{"formula": "AlInCu2SeS3", "sg": "#1", "xc": "HSE06", "theoretical least direct gap [eV]": 1.88, "theoretical band gap with spin-orbit coupling [eV]": 1.88}
{"formula": "silver metagermanate", "sg": "#19", "xc": "PBEsol", "magnetic moment [μB/atom]": 0.00}
{"formula": "PZT 75/25", "sg": "#107", "xc": "QSGW with the vertex", "band gap by QSGW with the vertex [eV]": 4.58}
{"formula": "InRu4Hf3(0001) surface", "sg": "#166", "xc": "the study of adsorption in HSE06 (starting from r2SCAN's structures)", "adsorption energy of CO by HSE06 [eV]": -2.402}
{"formula": "Al8Mo3", "sg": "#12", "xc": "r²SCAN", "bulk modulus [GPa]": 153}
{"formula": "TaTiN", "sg": "#129", "xc": "r²SCAN", "formation energy [eV/atom]": -1.25}
{"formula": "BaAlO4B", "sg": "#14", "xc": "HSE06 with spin-orbit coupling", "theoretical band gap [eV]": 6.45}
{"formula": "CdC5N4H5Cl3", "sg": "#14", "xc": "a hybrid's calculation of manganese's light (HSE06 ΔSCF on r2SCAN+U's structure, scaled to measurement)", "energy of Mn²⁺'s emission [eV]": 1.873}
{"formula": "InBi3O6(110) surface", "sg": "#36", "xc": "r²SCAN", "surface energy [J/m2]": 0.34}
{"formula": "Ta5Si3B", "sg": "P63/mcm", "xc": "r²SCAN", "magnetic moment [μB/atom]": 0.00}
{"formula": "Mn3Cd2O8", "sg": "#12", "xc": "r2SCAN+U", "bulk modulus [GPa]": 157}
{"formula": "Be2EuN2", "sg": "#140", "xc": "r2SCAN+rVV10", "elongation of the equilibrium shape": 1, "flatness of the equilibrium shape": 1.58, "share of the equilibrium shape on its main form of face [%]": 29, "mean surface energy of the equilibrium shape [J/m²]": 1.489, "formation energy of a 5 nm particle [eV per atom]": -1.160, "sphericity of the equilibrium shape": 0.93}
{"formula": "Zr2Ca3O7", "sg": "#63", "xc": "r2SCAN+rVV10", "density [g/cm³]": 4.24, "energy above competing phases [meV/atom]": 66, "cohesive energy [eV/atom]": 6.74}
{"formula": "CoZn3Hg8Te12", "sg": "#1", "xc": "r2SCAN+rVV10", "shear modulus [GPa]": 16, "Young's modulus [GPa]": 44}
{"formula": "InY3O6", "sg": "#148", "xc": "r²SCAN", "elongation of the equilibrium shape": 1, "flatness of the equilibrium shape": 1.04, "share of the equilibrium shape on its main form of face [%]": 33, "mean surface energy of the equilibrium shape [J/m²]": 1.35, "formation energy of a 5 nm particle [eV per atom]": -3.199, "sphericity of the equilibrium shape": 0.92}
{"formula": "MgTbSb", "sg": "#129", "xc": "r2SCAN+rVV10", "formation energy [eV/atom]": -0.79}
{"formula": "Co3O2F4", "sg": "#14", "xc": "r2SCAN+rVV10", "shear modulus [GPa]": 54, "Young's modulus [GPa]": 144}
{"formula": "W2Ca2SrBa3O12(103) surface", "sg": "#1", "xc": "r²SCAN", "surface energy [J/m2]": 1.14}
{"formula": "GaSc23Ba24O60", "sg": "#6", "xc": "HSE06", "theoretical band gap [eV]": 4.19}
{"formula": "GeMoO2", "sg": "#166", "xc": "r²SCAN", "shear modulus [GPa]": 82, "Young's modulus [GPa]": 208}
{"formula": "RuTeSe", "sg": "#198", "xc": "r2SCAN+rVV10", "theoretical gap's slope with the logarithm of the volume [eV]": 1.31, "gap's slope with pressure [meV per GPa]": -9.6, "theoretical least direct gap's slope with the logarithm of the volume [eV]": 0.82}
{"formula": "BiNbO4", "sg": "Pnna", "xc": "mBJ", "theoretical excess of the least direct gap over the band gap in mBJ [eV]": 0.08}
{"formula": "HfPd5", "sg": "C2/m", "xc": "r2SCAN+rVV10", "shear modulus [GPa]": 64, "Young's modulus [GPa]": 172}
{"formula": "ZnGa4As4S", "sg": "R3m", "case": "(11-20) surface", "xc": "HSE06, as a correction to r2SCAN+rVV10", "ionisation energy by HSE06 [eV]": 5.24, "electron affinity by HSE06 at the most stable face [eV]": 3.74}
{"formula": "SnHgCu2Se2S2", "sg": "#5", "xc": "HSE06", "volume [Å³/atom]": 23.2}
{"formula": "Be3Co", "sg": "#123", "xc": "r²SCAN", "formation energy [eV/atom]": -0.18}
{"formula": "cubic indium oxide", "xc": "derived from HSE06, and from the study of self-trapping (r2SCAN, with the carrier's self-interaction removed), with any spin-orbit correction", "theoretical band gap, with any spin-orbit shift, less the depth of the self-trapped hole's level [eV]": 1.48}
{"formula": "Sn2Be2As3P(31-1) surface", "sg": "#5", "xc": "r²SCAN", "surface energy [J/m2]": 0.91}
{"formula": "inverse spinel magnesium gallate", "sg": "#74", "xc": "HSE06", "theoretical least direct gap [eV]": 4.55}
{"formula": "Mg2CdZn2Se5", "sg": "I-4m2", "xc": "r2SCAN+rVV10", "shear modulus [GPa]": 20, "Young's modulus [GPa]": 54}
{"formula": "chalcopyrite ZnGeAs2", "sg": "I-42d", "case": "neutral Zn vacancy, Zn-rich", "xc": "r²SCAN", "formation energy [eV]": 2.17}
{"formula": "argutite (germanium dioxide)", "case": "ion: H, by: interstitial, directions: 1", "xc": "r2SCAN (on a learned potential's structures, which DFT didn't relax again where its forces were small, with any size correction from that potential's own relaxations)", "migration barrier for interstitial H along the easiest path [eV]": 0.713}